berndtite (stannic sulfide) (P-3m1), [11-20]–[1-100] shear strain: +4.5%
functional: PBE0
calculated energy band gap: 2.43 eV
lab value: unstrained SnS2 (P-3m1): band gap = 2.29 eV (300 K, piezoreflectance)